{"formula": "monoclinic O3W", "sg": "P2_1/c", "case": "uniaxially strained by +1% along [100]", "xc": "PBE", "remark": "doubtful", "hole eff. mass (directional harmonic avg.) [m_e]": 1.665}
{"formula": "PdSi2Zr", "sg": "Pmn2_1", "case": "uniaxially strained by +1% along [001]", "xc": "PBE", "electronic DOS in a window of about ±0.2 eV centered on the Fermi energy [states/eV per atom]": 0.278}
{"formula": "BrHgN", "sg": "P2_1/c", "case": "under 4 GPa pressure", "xc": "GLLB-SC", "hole eff. mass (directional harmonic avg.) [m_e]": 0.461}
{"formula": "Ni", "xc": "PBE", "electronic DOS in a window of about ±0.2 eV centered on the Fermi energy [states/eV per atom]": 1.667, "mean magnitude of the group velocity on the Fermi surface [10⁵ m/s]": 2.849, "DOS spin polarization near EF [%]": -79.02, "Hill-averaged shear modulus GH [GPa]": 93.18, "Hill Young's modulus EH [GPa]": 240.8, "c11 [GPa]": 269.8, "experiment": "shear modulus = 79 GPa (soft-annealed), Young's modulus = 210 GPa (298 K), C11 = 244 GPa (single crystal, 298 K)"}
{"formula": "GeSi6Sn", "sg": "P-42m", "case": "under 2 GPa pressure", "xc": "PBE", "a [Å]": 5.599, "cell parameter along the c axis [Å]": 5.605, "mass per unit volume [g/cm3]": 3.401, "mean nearest-neighbor separation [Å]": 2.402, "minimum first-shell distance around Sn [Å]": 2.533, "distance from tin to the furthest atom in its first coordination sphere [Å]": 2.533}
{"formula": "Al3As2Sb", "sg": "I-4m2", "case": "with the lattice vectors of Ga3As2Sb", "xc": "PET-MAD-S 1.6 (machine-learned potential)", "bulk elastic modulus [GPa]": 64}
{"formula": "Cd3NiO4", "sg": "I4mm", "xc": "LDA", "remark": "doubtful: it includes the strain energy of another functional's geometry", "formation energy per atom [eV atom⁻¹]": -0.99}
{"formula": "Cu", "xc": "PBEsol", "remark": "doubtful", "c11 [GPa]": 205.9, "ν_VRH": 0.341, "polycrystalline longitudinal sound velocity [km/s]": 5.125, "experiment": "C11 = 168.4 GPa (cubic, single crystal, 298 K), Poisson's ratio = 0.36 (298 K), longitudinal speed of sound = 4600 m/s, or 4.6 km/s (293 K)"}
{"formula": "Pt", "sg": "Fm-3m", "xc": "PBEsol", "cell volume per atom [Å^3/atom]": 15.0, "experiment": "volume = 15.08 Å³/atom (diffraction)"}
{"formula": "rutile O2Sn", "xc": "PBEsol", "cell volume per atom [Å^3/atom]": 12.2, "experiment": "volume = 11.92 Å³/atom (diffraction)"}
{"formula": "C8GeSi7", "sg": "P3m1", "xc": "revPBE", "calculated smallest direct gap [eV]": 3.274}
{"formula": "Hf3Si3W2", "sg": "P6_3/mcm", "xc": "MACE-MPA-0 (machine-learned potential)", "remark": "without LO-TO splitting", "maximum zone-center phonon frequency (no LO-TO splitting) [1/cm]": 344}
{"formula": "BaO6SrZr2", "sg": "P4/mmm", "xc": "PBEsol0", "calculated VBM–CBM gap [eV]": 5.42}
{"formula": "CaO3Zr", "sg": "P3m1", "case": "(0001) biaxial strain, ε = -2%", "xc": "rigid-ion Morse (force field)", "lowest Γ-point phonon frequency excluding acoustic modes (imaginary reported as negative) [1/cm]": 175.5}
{"formula": "InS4SnTa2", "sg": "P-6m2", "xc": "PBE", "remark": "doubtful: it includes the strain energy of another functional's geometry", "formation energy per atom [eV atom⁻¹]": -0.90}
{"formula": "MnFe2Co", "sg": "R-3m", "xc": "MACE-MPA-0 (machine-learned potential)", "formation energy per atom [eV atom⁻¹]": 0.06}